Task: estimate the r2SCAN result for In₄N₂PSb (space group Cm, No. 8) ((001) in-plane biaxial strain of -1%).
Answer: atomic volume 22.0 Å^3/atom

Task: estimate the SevenNet-0 (machine-learned potential) result for Pb₂BiNaO₆ (space group P4mm, No. 99).
Answer: atomic volume 16.6 Å^3/atom

Task: estimate the PBE result for In2AlAs2Sb (space group Imm2) (+1.2% uniaxial strain along [001]).
Answer: atomic volume 29.9 Å^3/atom

Task: estimate the LDA result for Zr₄S₂Se₃Te₃ (space group P3m1, No. 156).
Answer: atomic volume 24.8 Å^3/atom

Task: estimate the PBE+U result for CrTl₂LiF₆ (space group Fm3̄m, No. 225).
Answer: atomic volume 14.7 Å^3/atom

Q: What does PET-OMat-S (machine-learned potential) give for ordered TiGe₀.₂₅Si₁.₇₅ (space group C2, No. 5)?
A: The atomic volume is 14.4 Å^3/atom.

Task: estimate the r2SCAN result for half-Heusler BiCoZr ((110) in-plane biaxial strain of +3%).
Answer: atomic volume 20.4 Å^3/atom

Q: What does PBEsol give for BiNiO3 (space group R3c) (+1.6% biaxial strain in the (0001) plane)?
A: The atomic volume is 11.3 Å^3/atom.

Task: estimate the PBE+D3(BJ) result for InB₂Sb₃ (space group P6̄m2, No. 187).
Answer: atomic volume 22.4 Å^3/atom

Task: estimate the PBEsol result for CsLuS2 (space group R-3m).
Answer: atomic volume 26.8 Å^3/atom

Q: What does SevenNet-l3i5 (machine-learned potential) give for CoRu2Ni (space group Cm)?
A: The atomic volume is 12.3 Å^3/atom.

Task: estimate the PBEsol result for MoTiN₂ (space group P6̄m2, No. 187) ((101̄0) in-plane biaxial strain of -3%).
Answer: atomic volume 9.2 Å^3/atom

Q: What does GFN1-xTB (tight binding) give for ordered AlP₀.₆As₀.₄ (space group R3m, No. 160)?
A: The atomic volume is 21.5 Å^3/atom.

Task: estimate the PBE result for Cs2O (space group R-3m) (+1.5% uniaxial strain along [1-100]).
Answer: atomic volume 39.5 Å^3/atom
Experiment gives unstrained Cs2O (R-3m) a volume of 33.10 Å³/atom (diffraction).

Task: estimate the SevenNet-l3i5 (machine-learned potential) result for TaPb₂BiO₆ (space group Pmm2, No. 25).
Answer: atomic volume 17.5 Å^3/atom

Q: What does PBEsol give for GeSc₂SeTe₃ (space group Imm2, No. 44)?
A: The atomic volume is 26.6 Å^3/atom.